Formula	Symmetry	Method	Remark	Calculated VBM–CBM gap [eV]	expt.
GaNdSrO$_{4}$	Pna2$_{1}$, orthorhombic	rev-vdW-DF2	4f levels left out	3.80	-
SiOTe	P2$_{1}$/c, monoclinic	HSE06	-	2.38	-
InSbO4	I41md	r²SCAN	-	1.15	-
TaAl$_{3}$O$_{7}$	P$\bar{1}$, triclinic	r²SCAN	-	4.06	-
Al$_{10}$Cu$_{3}$Fe$_{14}$Si	Pmm2, orthorhombic	r²SCAN	-	0.00	-
LaAl3C3	P63mc	HSE06	-	0.48	-
GdAg24InRh6F48	P-1	r²SCAN	-	1.18	-
AuZr$_{2}$N	Cmcm, orthorhombic	r²SCAN	-	0.00	-
IrPd2Al2Pb	P4/mmm	r²SCAN	-	0.00	-
MgTe	F$\bar{4}$3m, cubic	HSE06+D3	-	3.49	band gap 3.6 eV
Pt$_{3}$Pd$_{4}$Ni$_{2}$	Cmmm, orthorhombic	r²SCAN	-	0.00	-
La2TiO5	Pnma	HSE06	-	5.13	-